DFT results

Ca2CdS3 (Immm) was studied in r²SCAN, where its lowest ω_opt(Γ) (< 0 if imaginary) equals -108.7 1/cm. Within r²SCAN, RhYH6 (No. 166) (lattice parameters set to LaRhH6 values) is found to have an avg. NN distance rNN of 1.756 Å and a mean Y-site bond distance (CN = 12) of 2.548 Å. SrMg2PtIn (I4mm) was studied in r²SCAN, where its electrical resistivity at 300 K equals 15 μΩ-cm. Within r²SCAN, Al2ZnSeS3 (No. 8) is found to have a static k value of 8. Zn3Cu2 (No. 166) was studied in r2SCAN+D3(BJ), where its average DOS within approximately ±0.2 eV of the Fermi level equals 0.202 states/eV per atom. Cd5STeSe3 (No. 1) was studied in WC (remark: doubtful: it includes the strain energy of another functional's geometry), where its alloy formation enthalpy from the I-4 parent compounds Cd5STe4 and Cd5SSe4 equals 4.037 meV/atom. Within r²SCAN, NiLiPd6Pt4 (No. 139) is found to have an atomic volume of 14 Å³/atom. ZnBe3Te4 (No. 215) was studied in OFR2, where its E_form equals -0.4 eV/atom. Within revM11, La2RbCsO4 (No. 187) ((0001) plane strained biaxially by +1.5%) is found to have a theoretical band gap of 9.6 eV. Within PBEsol, ordered Cs0.5Na0.5I (No. 129) is found to have an E_form of -1.5 eV/atom. Within evGW@r2SCAN, Tl3TeBr (C2/m) is found to have a theoretical band gap of 1.2 eV. HfSn3O8 (No. 65) was studied in PBEsol, where its atomic volume equals 12 Å³/atom. Within HSE06, Hg2Ca2SiGe (No. 187) (remark: without LO-TO splitting) is found to have a maximum zone-center phonon frequency (no LO-TO splitting) of 266 1/cm. Nb7Au (P4/mmm) (at 8 GPa) was studied in r²SCAN, where its volume change equals -3.975 %. AlGa6AsSb6 (No. 44) was studied in HISS+SOC, where its atomic volume equals 27 Å³/atom. Within r2SCAN+D4+SOC, caesium calcium bromide (CsCaBr3) (No. 127) is found to have an atomic volume of 37 Å³/atom. Pt (Fm-3m) (+2% uniaxial strain along [001]) was studied in LDA, where its atomic volume equals 15 Å³/atom. Experiment gives unstrained Pt (Fm-3m) a volume of 15.08 Å³/atom (diffraction). Within MACE-MPA-0 (machine-learned potential), CuScTe2 (No. 160) is found to have a C44 of 16.95 GPa, a ν (Hill average) of 0.315, a polycrystalline P-wave velocity of 3.830 km/s, a polycrystalline transverse sound velocity of 1.991 km/s and a Debye characteristic temperature from elastic data of 221.4 K. Within PBEsol, AlV (No. 63) is found to have an atomic volume of 14 Å³/atom. AgHS (No. 39) was studied in AFQMC, where its cohesive energy equals 2.863 eV/atom. Within HSEsol, BiBaRb (No. 194) is found to have an atomic volume of 41 Å³/atom. Within PBEsol, TlRbHgTe (F-43m) is found to have a k at 193 nm of 1.115 and an optical anisotropy Δn (ne − no) of 0.000. Within HSE06, ordered W0.8Mo0.2 (No. 69) (uniaxially strained by +1.6% along [010]) is found to have an atomic volume of 16 Å³/atom. Within PET-OMAD-S (machine-learned potential), Sc6YN7 (I4/mmm) is found to have a C44 of 153.2 GPa, a ν (Hill average) of 0.185, a polycrystalline P-wave velocity of 9.279 km/s, a polycrystalline transverse sound velocity of 5.769 km/s and a Debye characteristic temperature from elastic data of 835.3 K. Within HSE06, wurtzite Si0.5Ge0.5 (2 GPa) is found to have a theoretical direct gap Eg,dir of 1.143 eV. ordered Hf0.5Zr0.5O2 (No. 65) (+1.5% (100) biaxial strain, out-of-plane dimension fixed) was studied in r2SCAN-L, where its ΔE vs. the undeformed cell equals 9.250 meV/atom and its mean in-plane stress (negative in compression) equals 8.255 GPa. Within SCAN+rVV10, Be2Si2P3Sb (C2) is found to have an E_form of -0.3 eV/atom. Au2Sc2C (No. 166) was studied in PBEsol, where its E_form equals -0.5 eV/atom. Within HSE06, InRuSc2 (No. 123) (6 GPa) is found to have a theoretical band gap of 0.0 eV. Within HISS, ZrCrN (P4/nmm) is found to have a theoretical band gap of 0.0 eV. Within r²SCAN, In3Sc2Y (No. 123) is found to have an atomic volume of 24 Å³/atom. ZnMg2N2 (No. 139) ((100) plane strained biaxially by -2.4%) was studied in LDA, where its ΔE vs. the undeformed cell equals 15.97 meV/atom and its mean in-plane stress (negative in compression) equals -9.605 GPa.